With DFT (PBEsol), we obtain for Pd4GeV (P-6m2) a density of 10.51 g cm⁻³, an average distance from each atom to its closest neighbor of 2.542 Å, an a-axis lattice constant of 4.314 Å, a c lattice constant of 5.383 Å and a ⟨d⟩ from the V site to its 3 NNs of 2.491 Å.
With DFT (PBE), we obtain for AgInTe2 (R3m) an average DOS within approximately ±0.2 eV of the Fermi level of 0.473 states/eV per atom and a ⟨v_F⟩ of 6.143 10⁵ m/s.
With MACE-MPA-0 (machine-learned potential), we obtain for La2YAl3O9 (P4/mmm) a heat of formation of -3.42 eV/atom.
Calculations on Ga6AlInP8 (Pm) with PBE+D3(BJ) yield a conduction-band effective mass of 0.12 m0.
With SevenNet-l3i5 (machine-learned potential), we obtain for AuNi3Sn4 (P2/m) a bulk modulus B_0 of 104 GPa.
With PET-OMAD-S (machine-learned potential), we obtain for Ge3Sn (P-4m2) a bulk modulus B_0 of 55 GPa.
With DFT-LDA, we obtain for Sb (elemental antimony) (Pm-3m) (at 4 GPa) a ⟨v_F⟩ of 16.59 10⁵ m/s.
With DFT (PBEsol), we obtain for In2O3 (diindium trioxide) (C2/m) (-1% biaxial strain in the (100) plane) (remark: doubtful) a hole conductivity effective mass (directional harmonic mean) of 3.102 m0.
Calculations on TiSiCSn (Pmm2) with DFT (PBEsol) yield a density of 5.061 g cm⁻³, an average distance from each atom to its closest neighbor of 2.134 Å, an a-axis lattice constant of 3.016 Å, a length of lattice vector b of 3.145 Å, a c lattice constant of 7.148 Å and a ⟨d⟩ from the Ti site to its 4 NNs of 2.762 Å.
Calculations on Al7GaAs8 (Pm) with DFT-LDA yield a density of 3.967 g cm⁻³, an average distance from each atom to its closest neighbor of 2.441 Å, an a-axis lattice constant of 6.909 Å, a length of lattice vector b of 3.990 Å, a c lattice constant of 13.23 Å and a β angle of the conventional unit cell of 100.0 degrees.
With DFT-LDA, we obtain for HfZrN2 (P4/mmm) an atomic volume of 11.3 Å³/atom.
With r2SCAN meta-GGA, we obtain for LaCu2Si2 (I4/mmm) (+4.5% uniaxial strain along [110]) an atomic volume of 17.4 Å³/atom.
Calculations on MgCdCu2O4 (P4mm) with SCAN yield an average DOS within approximately ±0.2 eV of the Fermi level of 0.226 states/eV per atom.
Calculations on In2GaAlP4 (R3m) with PET-OMat-S (machine-learned potential) yield an atomic volume of 23.6 Å³/atom.
Calculations on GePbCSn (P3m1) with DFT (PBEsol) yield a density of 7.734 g cm⁻³, an average distance from each atom to its closest neighbor of 2.351 Å, an a-axis lattice constant of 3.455 Å, a c lattice constant of 8.526 Å and an average distance from the Pb site to its first coordination shell of 2.359 Å.
Calculations on Ti2HfCN2 (P3m1) (+3% uniaxial strain along [0001], other dimensions held) with DFT (PBE) yield a theoretical E_g of 0.00 eV.
Calculations on B3 zinc monoxide (-1.5% biaxial strain in the (110) plane) with PET-OMat-S (machine-learned potential) yield an E_strain of 3.538 meV atom⁻¹ and a mean biaxial stress (tension positive) of -3.081 GPa.
Calculations on Ga4AlSb5 (I-4) with PET-MAD-S 1.6+D3(BJ) (machine-learned potential) yield a Voigt–Reuss–Hill shear modulus of 28.05 GPa, a Hill Young's modulus E_H of 71.25 GPa, an elastic stiffness constant C11 of 83.19 GPa, an elastic stiffness constant C12 of 32.58 GPa, an elastic stiffness constant C13 of 39.24 GPa and an elastic stiffness constant C33 of 76.27 GPa.
Calculations on an isolated sheet of SbInSe2Te with PET-OMat-S+D3(BJ) (machine-learned potential) (remark: without LO-TO splitting) yield a highest optical phonon frequency at Γ of 190 cm^-1.
In experiments on Ir (Fm-3m) at ambient pressure, the volume is 14.15 Å³/atom (diffraction). Calculations on Ir (iridium) (at 5 GPa) with GFN1-xTB (tight binding) yield an atomic volume of 14.9 Å³/atom.
Calculations on an isolated sheet of NbW2S6 (-2.4% uniaxial strain along a shortest lattice vector) with GFN1-xTB (tight binding) yield an average DOS within approximately ±0.2 eV of the Fermi level of 0.662 states/eV per atom, an E_strain of 5.277 meV atom⁻¹ and a uniaxial membrane stress (negative in compression) of -2.324 N/m.
Calculations on Sc2HfO5 (Cmc21) (-3.6% uniaxial strain along [100]) with DFT (PBEsol) yield an atomic volume of 13.1 Å³/atom.
Calculations on an isolated sheet of CdI2 (cadmium diiodide) (+3% biaxial strain in its plane) with DFT (PBEsol) yield an E_strain of 8.947 meV atom⁻¹ and an average in-plane stress (tensile positive) of 0.951 N/m.
Calculations on LiAlSn2O6 (P4/mmm) with DFT (PBE) (remark: doubtful) yield an average DOS within approximately ±0.2 eV of the Fermi level of 0.074 states/eV per atom.
Calculations on InGaAlP3 (Imm2) (+2% biaxial strain in the (001) plane) with revPBE yield an atomic volume of 23.6 Å³/atom.
With SevenNet-l3i5 (machine-learned potential), we obtain for TiNb2TaO8 (Pm) (-0.8% biaxial strain in the (010) plane) an atomic volume of 11.8 Å³/atom.
Calculations on HfNbO4 (P-4m2) with r2SCAN meta-GGA yield an average DOS within approximately ±0.2 eV of the Fermi level of 0.661 states/eV per atom.
With DFT (PBEsol), we obtain for an isolated sheet of HfTiS2Se2 (+1.5% uniaxial strain along a shortest lattice vector, other dimensions held) a vacuum work function of 5.44 eV.
With rSCAN, we obtain for NbCoSi (P-62m) an average DOS within approximately ±0.2 eV of the Fermi level of 0.758 states/eV per atom.
Calculations on Ni3Al2 (P4/mmm) with DFT (PBEsol) yield an average DOS within approximately ±0.2 eV of the Fermi level of 0.653 states/eV per atom, a spin polarisation of the electronic states near the Fermi level of -9.62 % and a largest on-site spin moment of 0.179 μ_B.
In the lab, InTe (Fm-3m) shows a volume of 29.22 Å³/atom (diffraction). Calculations on InTe (Fm-3m) with DFT (PBEsol) yield an atomic volume of 29.0 Å³/atom.
With MACE-MPA-0 (machine-learned potential), we obtain for In2TeS (Fmmm) (remark: without LO-TO splitting) a highest optical phonon frequency at Γ of 305 cm^-1.